Simulation summary

Within LDA, MoZrN2 in P-6m2 (+0.75% biaxial strain in the (0001) plane) is found to have a DOS within ~0.2 eV of EF of 0.281 states/eV per atom. AuInO2 in R-3m (on the lattice of AgInO2) was studied in WC, where its DOS within ~0.2 eV of EF equals 0.191 states/eV per atom and its average vF equals 2.080 10⁵ m/s. Co6TiTa in P4/mmm was studied in LDA, where its DOS within ~0.2 eV of EF equals 1.102 states/eV per atom and its largest single-site spin moment (m_max) equals 0.000 μ_B. Within LDA, AlNdGe in I41md (+2.4% biaxial strain in the (001) plane) is found to have a DOS within ~0.2 eV of EF of 4.156 states/eV per atom, a spin polarization near the Fermi level of 92.57 %, a largest single-site spin moment (m_max) of 3.095 μ_B, an elastic strain energy of 7.870 meV per atom and a mean biaxial stress (tension positive) of 2.506 GPa. In the lab, unstrained AlNdGe (noncentrosymmetric tetragonal I4_1md, I41md) shows an ordered moment of 3 μB (single crystal, for Nd, 1.5 K, neutron diffraction refinement). Within rev-vdW-DF2, Tl2Zn3CrSe4 in P-4m2 (on the lattice of CrCo3Tl2Se4) is found to have a DOS within ~0.2 eV of EF of 0.432 states/eV per atom, a spin polarization near the Fermi level of -5.22 % and a largest single-site spin moment (m_max) of 3.194 μ_B. Sn4CuAu3 in P2/m was studied in LDA, where its DOS within ~0.2 eV of EF equals 0.323 states/eV per atom. TaP in P-6m2 (at 2.5 GPa) was studied in LDA, where its DOS within ~0.2 eV of EF equals 0.145 states/eV per atom. Within LDA, FeB-type TiSi is found to have a DOS within ~0.2 eV of EF of 0.318 states/eV per atom.